First-principles data

gallium monophosphide (GaP), (110) surface plane, 7.7 Å film
functional: PW91
surface energy: 0.74 J/m²
experiment: surface energy 1.9 J/m² (zinc-blende, (110) face)

LuNi2B2C in I4/mmm
functional: GGA-PBEsol
formation energy: -0.53 eV per atom

Mo5W in C2/m, No. 12
functional: r²SCAN
lattice constant a: 9.467 Å
lattice constant b: 4.469 Å
lattice constant c: 5.467 Å
density: 11.67 g/cm³
mean distance to the nearest neighbour: 2.732 Å
β of the conventional cell: 125.2 °

AlAs, (110) film, about 14 Å thick, with N for the outermost As
functional: HSE
computed band gap: 0.55 eV

Au4In6Rb in P-6m2, No. 187
functional: GGA-PBEsol
density of states within about 0.4 eV of the Fermi level: 0.332 states/eV per atom

AuCuSb2, (10-10) film, about 11 Å thick, with Pb for the outermost Sb
functional: GGA-PBE
mean distance to the nearest neighbour: 2.699 Å
height between the outermost atoms: 10.29 Å
distance from a replaced site to the nearest atom of the rest of the film: 2.887 Å

HfO4W in P4/mmm, No. 123
functional: GGA-PBE
density of states within about 0.2 eV of the Fermi level: 0.750 states/eV per atom

brucite MgH2O2 in P-3m1, sheet, 3 layers
functional: PBE+D3(BJ)
computed smallest direct gap: 3.345 eV

Se2SnZn in R3m, No. 160, 2D slab, 2 layers
functional: HSE06@PBE
computed smallest direct gap: 1.375 eV

PtIr in R-3m, (11-20) surface, 9.6 Å film
functional: GGA-PBEsol
work function: 5.24 eV

tungsten mononitride (WN) in P63mc, No. 186
functional: GGA-PBEsol
lattice constant a: 2.887 Å
lattice constant c: 6.411 Å
density: 14.20 g/cm³
mean distance to the nearest neighbour: 1.989 Å
shortest distance between two atoms: 1.989 Å
experiment: WN (hexagonal, P-6m2): density 15940 kg/m³, or 15.94 g/cm³

iridium (Ir)
functional: GGA-PBEsol
Poisson's ratio (Hill average): 0.242
longitudinal speed of sound in a polycrystal: 5.619 km/s
transverse speed of sound in a polycrystal: 3.277 km/s
elastic Debye temperature: 448.1 K
experiment: Poisson's ratio 0.26 (fcc, 293 K), longitudinal speed of sound 5380 m/s, or 5.38 km/s (fcc, 293 K), transverse speed of sound 3042 m/s (polycrystal, 293 K), Debye temperature 425 K (A1)

NaSrP in P-62m
functional: GGA-PBE
formation energy: -0.82 eV per atom

W2S3Se in Pm, sheet, 3 layers
functional: PET-MAD-S 1.6+D3(BJ) (machine-learned potential)
cleavage energy: 0.54 J/m²

dicopper sulfate (Cu2SO4) in Fddd, No. 70, 2D slab, 3 layers
functional: rVV10
cleavage energy: 0.54 J/m²

carborundum (SiC) in R-3m, No. 166
functional: PET-OMat-S (machine-learned potential)
volume: 11.1 Å³ per atom
experiment: SiC (24-layer polytype, R3m): volume 10.37 Å³/atom (diffraction)

N2ScY in P4/mmm, No. 123, neutral Sc on the Y site (Sc_Y), 32-atom cell
functional: r²SCAN
computed widest gap near the Fermi level: 0.454 eV
computed gap between filled and empty levels: 0.454 eV

CsLiO4Te in I-4, No. 82, substitutional Ta impurity at the Te site (Ta_Te), 1 in 4
functional: GGA-PBEsol
remark: doubtful
net spin moment of the cell: 0.000 μB
largest spin moment on one atom: 0.000 μB

tungstia (WO3) in P4/nmm, No. 129, neutral W vacancy (V_W), 32-atom cell
functional: r²SCAN+rVV10
net spin moment of the cell: 6 μB
largest spin moment on one atom: 2.032 μB

ZrTiH4 in C2/m, neutral C interstitial, 24-atom cell
functional: LAK
density of states within about 0.4 eV of the Fermi level: 0.348 states/eV per atom

ordered Cs0.25Rb0.75H in Pm-3m, No. 221, substitutional Ba impurity at the Cs site (Ba_Cs), 1 in 4
functional: GGA-PBEsol
substitution energy: -0.15 eV

O6PbSr2Ti in P4mm, No. 99
functional: GGA-PBE
remark: doubtful
lattice constant c: 4.432 Å

Al5CoNi2Rh2 in C2/m, No. 12, (100) surface plane, 11.7 Å film
functional: GGA-PBEsol
surface energy: 2.03 J/m²

ordered Cd0.5Zn0.5Se in R3m, No. 160, (11-20) surface plane, 6.2 Å film
functional: GGA-PBEsol
ionization potential: 5.66 eV